Calculated properties

formula; space group; case; theory; remark; result; experiment
ScZn11Al; Imm2, No. 44; -; r²SCAN; -; average volume per atom 14.8 Å³/atom; -
matlockite (PbClF); P4/nmm; -; HSE; -; computed band gap 4.52 eV; optical gap 4.59 eV (single crystal, transmission edge)
CaC12; P6/mmm, No. 191; -; r²SCAN+rVV10; -; "mass density 2.48 g/cm³; signed distance to the hull of all other phases (positive above) 28 meV/atom; cohesion energy 7.32 eV/atom; D(EF) 0.19 per eV per atom"; -
Li2TiBr6; R-3, No. 148; -; HSE06+D3; -; average volume per atom 23.9 Å³/atom; -
BaLaMgRuO6; I-4, No. 82; -; HSE; -; "computed minimum direct band gap 2.60 eV; bandgap calculated with spin–orbit coupling (SOC) 2.46 eV"; -
Ti6HgBi; Pm-3, No. 200; -; r²SCAN; -; "shear modulus 57 GPa; Young's modulus (Y) 145 GPa"; -
La4RuAg; F-43m, No. 216; -; r²SCAN+rVV10; -; compression modulus 51 GPa; -
SrRhAl4Si2; P4/mmm; (001) surface; r²SCAN; -; workfunction 2.32 eV; -
V2Sb; P4/nmm; -; r²SCAN; -; ΔHf -0.08 eV/atom; -
Ag3AsS4 (silver tetrathioarsenate); I-42m, No. 121; (001) face; r²SCAN; may be polar; surface energy per unit area 0.57 J/m^2; -
Ba2ZnAs2; Ibam, No. 72; -; GGA-PBEsol; -; compression modulus 42 GPa; -
HfNi2Si3; I4/mmm, No. 139; (118) face, spin polarization neglected; r²SCAN; -; surface energy per unit area 2.11 J/m^2; -
half-Heusler MnNiSb; F-43m, No. 216; (111) face; r²SCAN; -; surface energy per unit area 1.38 J/m^2; -
Lu7Pd2Te2; Imm2, No. 44; (001) face; r²SCAN; -; surface energy per unit area 0.92 J/m^2; -
Ba2PdGe3; Fmmm, No. 69; face: (0 1 0); r²SCAN; -; surface energy γ of the (010) face with its energetically favored termination 0.71 J/m^2; -
EuGa2Te4; Cccm, No. 66; -; r²SCAN+rVV10; -; average volume per atom 31.9 Å³/atom; -